BaSbO3 [R-3], biaxially strained by -2.25% in the (11-20) plane by HISS+SOC (remark: without LO-TO splitting) -> ω_max(Γ) 716 cm-1 [measured: unstrained BaSbO3 (breathing-distorted cubic perovskite, Fm-3m): highest zone-centre phonon = 672 cm⁻¹ (powder, Raman scattering)]
Pb3MgS2Se2 [Pmm2] by hybrid DFT (HSE06) -> theoretical Eg 0.61 eV
InNa2CsCl6 [R3] by DFT (r2SCAN) -> εs 7.0
CdRb2F4 [I4/mmm], (001) biaxial strain, ε∥ = +1.6%, ε⊥ = 0 by hybrid DFT (HSE06) -> theoretical Eg 5.93 eV